Calculations on LiZr (space group P4/nmm, #129) with PBEsol (remark: doubtful: it relaxed to a cell whose proportions differ from the given one's by over 8%) yield an average volume per atom of 20.9 Å3/atom. Calculations on Zn6SeTe5 (space group P-3m1) with PET-MAD-S 1.6 (machine-learned potential) yield an E_form of -0.29 eV atom⁻¹. Calculations on trigonal Se (space group P3₂21, #154) (at 2 GPa) with PBE+D3 yield a minimum optical phonon frequency ω_min at the Γ point (imaginary modes negative) of 135.4 cm^-1. With PBE+D3, we obtain for PbLi₃ (space group Fm3̄m, #225) an elastic tensor component C44 of 35.12 GPa and a Poisson's ratio (Voigt–Reuss–Hill average) of 0.230. Calculations on ZrMoSi2 (space group Pmm2) (on the lattice of TiMoSi2) with LDA yield an electronic DOS in a window of about ±0.2 eV centered on the Fermi energy of 0.400 states/eV per atom and an average vF of 6.095 10⁵ m/s. Calculations on ZrO2 (space group Pca21) (+2% biaxial strain in the (100) plane) with PBE yield a lattice parameter along the a axis of 5.254 Å, a unit-cell edge length b of 5.204 Å, a unit cell dimension c of 5.233 Å, a density ρ of 5.721 g cm⁻³, a ⟨dNN⟩ of 2.098 Å and a smallest first-neighbour distance of oxygen of 2.069 Å. When ZrO2 (Pca21) is measured, a = 5.26, b = 5.068, c = 5.077 Å (diffraction, on the paper's own axes). When unstrained ZrO2 (phase not stated) is measured, the density is 6.1 g/cm³ (structural zirconia ceramic). Calculations on Nb₂O₅ (space group Pmm2, #25) (+1.6% biaxial strain in the (010) plane) with PBEsol yield a longest O–X distance (X = first-shell neighbor) of 2.120 Å and an εzz (z normal to the (010) plane) of -0.987 %. With PBEsol+D3, we obtain for Zn₄S₃O (space group Cm, #8) (-1.2% biaxial strain in the (010) plane) an orientationally averaged effective hole mass (harmonic average) of 0.398 m_0, a strain energy of 1.998 meV atom⁻¹ and an average of the two in-plane principal stresses (tension taken as positive) of -1.525 GPa. Calculations on Bi2PbZrO6 (space group Pmm2) with SCAN yield an average volume per atom of 17.2 Å3/atom. With PBEsol, we obtain for thortveitite-type Y₂Si₂O₇ (+3% biaxial strain in the (001) plane) a lattice parameter along the a axis of 7.063 Å, a unit-cell edge length b of 9.234 Å, a unit cell dimension c of 4.587 Å, a density ρ of 3.936 g cm⁻³, a ⟨dNN⟩ of 1.752 Å and a smallest first-neighbour distance of silicon of 1.637 Å. When Y2Si2O7 (C2/m) is measured, a = 6.873, b = 8.97, c = 4.718 Å (298 K, on the paper's own axes). When unstrained Y2Si2O7 (β, C2/m) is measured, the density is 4.02 g/cm³ (theoretical (X-ray) density). With r2SCAN+rVV10, we obtain for VWO5 (space group I4mm) (on the lattice of SnWO5) an electronic DOS in a window of about ±0.2 eV centered on the Fermi energy of 0.323 states/eV per atom, a near-EF spin polarization of 99.92 % and a maximum site-projected spin moment of 1.033 μ_B. Calculations on Ge₃Sb₄ (space group Fd3̄m, #227) with PET-OMAD-S (machine-learned potential) (remark: without LO-TO splitting) yield a highest optical phonon frequency at Γ of 185 cm^-1. Calculations on bridgmanite (MgSiO₃) (+0.75% uniaxial strain along [100]) with mBJ yield an average electron effective mass of 0.51 m_0. Calculations on Ni (spins ferromagnetic) with LDA yield an electronic DOS in a window of about ±0.4 eV centered on the Fermi energy of 1.490 states/eV per atom, a near-EF spin polarization of -64.82 % and a maximum site-projected spin moment of 0.652 μ_B. When Ni (Fm-3m) is measured, the ordered moment is 0.6 μB (for Ni, reduced to saturation at 0 K). With PBEsol, we obtain for a nanosheet of AsNbSe₄ (on the lattice of AsNbS4) (remark: doubtful) a vacuum work function of 5.07 eV. Calculations on MoReO₆ (space group P4/mmm, #123) with LDA yield a bulk modulus of 257 GPa. Calculations on a sheet of Ge3Si3P4As2 (+1% biaxial strain in its plane) with PBE yield an electron affinity (EA) of 3.78 eV. Calculations on FeCuLi₄O₄ (space group P2/m, #10) with LDA+U yield a computed bandgap energy of 0.00 eV. With PBEsol, we obtain for CuPt-ordered GaP₀.₅As₀.₅ an average volume per atom of 21.3 Å3/atom. Calculations on FeBi₂LaO₆ (space group R3, #146) with PBEsol yield a density ρ of 8.012 g cm⁻³, a ⟨dNN⟩ of 2.140 Å, a lattice parameter along the a axis of 5.910 Å, a unit cell dimension c of 14.57 Å and a La-site bond length averaged over the 6 nearest neighbours of 2.402 Å. Calculations on HgCaH₃F (space group Amm2, #38) with PBE+D3 yield an electronic DOS in a window of about ±0.2 eV centered on the Fermi energy of 0.148 states/eV per atom. Calculations on SnNiIn₂ (space group P3m1, #156) with PBE yield a lattice parameter along the a axis of 3.393 Å, a unit cell dimension c of 9.171 Å, a density ρ of 7.390 g cm⁻³, a ⟨dNN⟩ of 2.823 Å, a smallest first-neighbour distance of indium of 2.680 Å and a longest In–X distance (X = first-shell neighbor) of 3.462 Å. With PBEsol, we obtain for ordered InAs₀.₅Sb₀.₅ (space group P4̄m2, #115) a minimum optical phonon frequency ω_min at the Γ point (imaginary modes negative) of 41.05 cm^-1. With SevenNet-l3i5 (machine-learned potential), we obtain for NbZrSr₂O₆ (space group P4/mmm, #123) a minimum optical phonon frequency ω_min at the Γ point (imaginary modes negative) of -36.27 cm^-1.